Compound; Space group; Case; experimental value; Functional; Remark; Result
triclinic GaInSiGeO7; P1, triclinic; -; -; MACE-MPA-0 (machine-learned potential); -; lowest optical phonon at the zone centre (negative if imaginary) 106.1 cm⁻¹
GaAl2Bi3; P3m1; -; -; PET-MAD-S 1.6 (machine-learned potential); -; volume 32.3 Å³ per atom
trigonal SrZn2P2; P-3m1, trigonal; -; smallest direct gap = 1.89 eV (powder, diffuse reflectance); PBE+D3(BJ); -; computed smallest direct gap 0.942 eV
tetragonal ordered RuGe0.5Si0.5; P4/mmm, tetragonal; (110) biaxial strain, ε = -1%; -; r2SCAN; -; strain normal to the (110) plane 1.028 %
trigonal PbMnPAs; P3m1, trigonal; -; -; revTPSS; doubtful: it includes the strain energy of another functional's geometry; energy of formation 0.22 eV per atom
rhombohedral Sb2Te3; R-3m, rhombohedral; (0001) biaxial strain, ε = -1%; unstrained Sb2Te3 (R-3m): volume = 31.97 Å³/atom (302 K, diffraction); PBE+D3(BJ); -; volume 31.2 Å³ per atom
cubic BaEu3O4; Pm-3m, cubic; -; -; PBE; -; "lattice constant a 5.213 Å; density 7.706 g/cm³; mean distance to the nearest neighbour 2.606 Å"
Ag2NiSn; Fm-3m; at 12 GPa; -; PBE; -; "density of states within about 0.2 eV of the Fermi level 0.428 states/eV per atom; mean Fermi velocity 7.623 10⁵ m/s"
orthorhombic TiMo; Cmmm, orthorhombic; -; -; WC; -; "density of states within about 0.2 eV of the Fermi level 1.144 states/eV per atom; mean Fermi velocity 4.633 10⁵ m/s"
orthorhombic Cs2HgGeCl6; Amm2, orthorhombic; -; -; PBEsol; -; energy of formation -1.34 eV per atom
cubic perovskite PbTiO3; -; -; -; PBEsol; -; hole mass (harmonic mean over directions) 0.416 m_e
orthorhombic ordered Ge0.3Si0.7; Imm2, orthorhombic; -; -; GFN1-xTB (tight binding); -; lowest optical phonon at the zone centre (negative if imaginary) 74.40 cm⁻¹